Computed values

HSE06 run on Cu2BeGeTe4 (space group I-4) finished: calculated VBM–CBM gap = 0.79 eV
DD-r2SCANH with spin-orbit coupling run on Ga3SiCN3 (space group Pm) finished: calculated VBM–CBM gap = 4.32 eV
HSE06 run on Ba2SbH (space group R-3m) finished: calculated VBM–CBM gap = 1.81 eV
r²SCAN run on MgTaPd6 (space group P4/mmm) finished: calculated VBM–CBM gap = 0.00 eV
HSE06 run on Cu2TiS4 (space group Imma) finished: calculated VBM–CBM gap = 0.00 eV
DD-RSH-CAM with spin-orbit coupling run on SrWO4 (space group P2_1/c) finished: calculated VBM–CBM gap = 7.06 eV
HSE06 run on Ag2S (space group Cmcm) finished: calculated VBM–CBM gap = 1.68 eV; vs measured: Ag2S (P21/c): band gap 1.0 eV (diffuse reflectance spectroscopy)
r2SCAN+rVV10 run on GaAlAsP (space group R3m) finished: calculated VBM–CBM gap = 1.66 eV